Compound & Symmetry & Case & Theory & Remark & Result & expt. \\
\hline
gallium tin selenide Ga$_{4}$SnSe$_{8}$ & R3m & - & PET-MAD-S 1.6 (machine-learned potential) & - & formation energy -0.5 eV/atom & - \\
Sc$_{4}$Ag$_{2}$PdAl intermetallic & R$\bar{3}$m & - & r2SCAN & - & volume 19 Å³/atom & - \\
simple cubic bismuth & Pm$\bar{3}$m & - & PET-OMAD-S (machine-learned potential) & - & volume 33 Å³/atom & Bi (R-3m): volume 35.07 Å³/atom (78 K, diffraction) \\
InPO$_{4}$ (indium phosphate) & P6$_{2}$22 & - & evGW@r²SCAN & - & theoretical band gap 7.2 eV & InPO4 (Cmcm): band gap 3.8 eV \\
Sr$_{3}$Fe$_{2}$O$_{4}$I$_{2}$ & I4/mmm & - & HSEsol & doubtful: the run may have ended in a false, metastable or unconverged electronic or spin state & theoretical band gap 0.0 eV & - \\
C$_{6}$H$_{12}$Se$_{2}$ & P$\bar{1}$ & - & HSE06+D3 & - & longest distance from C to its first shell of neighbours 1.491 Å & - \\
barium aluminum gallium oxide BaAl$_{2}$Ga$_{2}$O$_{7}$ & P6$_{3}$/m & at a pressure of 4.5 GPa & r²SCAN+rVV10+SOC & - & volume 12 Å³/atom & - \\
Cd$_{2}$OTe & I$\bar{4}$2d & +1.5% biaxial strain parallel to (100) & PET-OMAD-S (machine-learned potential) & - & volume 23 Å³/atom & - \\
ScAuGa intermetallic & Imm2 & - & PET-OMAD-S (machine-learned potential) & - & elastic Debye temperature 301.3 K & - \\
In$_{2}$Ga$_{2}$BAs$_{5}$ & R3m & -4.5% biaxial strain parallel to (0001) & r2SCAN & - & density of states within about 0.2 eV of the Fermi level 0.031 states/eV per atom; energy relative to the unstrained cell 45.74 meV/atom; mean in-plane stress, positive in tension -7.477 GPa & - \\
AgNCO & Cm & - & PBEsol+D3(BJ) & - & volume 13 Å³/atom & - \\
IrPd5Si3 & I-4m2 & - & HSE06 & - & density of states within about 0.2 eV of the Fermi level 0.246 states/eV per atom; shear modulus (Hill average) 66.64 GPa; Young's modulus (Hill average) 179.0 GPa; elastic constant C11 284.1 GPa; elastic constant C12 173.1 GPa; elastic constant C13 117.4 GPa & - \\
Sn3Cu2AgS8 & R-3m & - & PBEsol & without LO-TO splitting & highest zone-center phonon 358 cm-1 & - \\
ZrRuCoIn & F-43m & - & MACE-MPA-0 (machine-learned potential) & - & longitudinal speed of sound in a polycrystal 5.175 km/s; transverse speed of sound in a polycrystal 2.773 km/s; elastic Debye temperature 363.0 K & - \\
Ni4BSi & P4/mmm & - & LAK & doubtful: it includes the strain energy of another functional's geometry & formation energy -0.2 eV/atom & - \\
BeCd$_{3}$S$_{2}$Se$_{2}$ & R3m & - & HLE16 & - & electron effective mass 0.24 m_e & - \\